Computed values

Within r²SCAN+D4, Cu2O3 in Fdd2 is found to have an electron effective mass of 1.14 m_e.
HgZn2CdSSe3 in Cm was studied in PBEsol, where its lowest optical phonon frequency at Γ (imaginary shown as negative) equals 26.30 cm^-1.
In3GaAs3Sb in R3m was studied in r²SCAN (remark: doubtful: the gap is so narrow that the bands may be crossed or inverted), where its calculated VBM–CBM gap equals 0.04 eV.
MgAgCl3 (magnesium silver chloride) in P-31m (+1.2% biaxial strain in the (11-20) plane) was studied in r²SCAN, where its lattice constant a equals 6.669 Å, its c equals 6.177 Å, its density ρ equals 3.364 g/cc, its average distance from each atom to its closest neighbor equals 2.501 Å, its minimum first-shell distance around Cl equals 2.496 Å and its distance from Cl to its farthest first-shell neighbor equals 2.532 Å.
ZrTiTe4 (zirconium titanium telluride) in P2/m was studied in r²SCAN+D3(BJ), where its lattice constant a equals 6.604 Å, its b-axis lattice constant equals 3.887 Å, its c equals 6.738 Å, its density ρ equals 6.236 g/cc, its average distance from each atom to its closest neighbor equals 2.804 Å and its cell angle beta (conventional cell) equals 90.01 °. In experiments on ZrTiTe4 (P2/m), c = 6.55 Å (X-ray diffraction, on the paper's own axes).
Within PET-OMat-S (machine-learned potential), HfMoC (hafnium molybdenum carbide) in Fmmm is found to have a lowest optical phonon frequency at Γ (imaginary shown as negative) of 93.56 cm^-1.
Ta2V3Mn intermetallic in R-3m was studied in HSE06, where its ΔE_f equals -0.02 eV atom⁻¹.
SbRh3 in Pm-3m (+2.4% biaxial strain in the (001) plane) was studied in PBEsol, where its lowest optical phonon frequency at Γ (imaginary shown as negative) equals 102.0 cm^-1.
Sc2AsPSe8 in P1 was studied in r²SCAN+D3(BJ), where its volume equals 25.3 Å3/atom.
YZnNiGe2 in I-4m2 was studied in r²SCAN, where its lowest optical phonon frequency at Γ (imaginary shown as negative) equals 52.63 cm^-1.
BaFeCoP2 (barium iron cobalt phosphide) in I-4m2 was studied in optB88-vdW+U, where its density of states N(E) averaged over approximately E_F ± 0.2 eV equals 0.464 states/eV per atom.
Ni3In2Sn in P6/mmm was studied in RPA@r²SCAN, where its ΔE_f equals -0.22 eV atom⁻¹.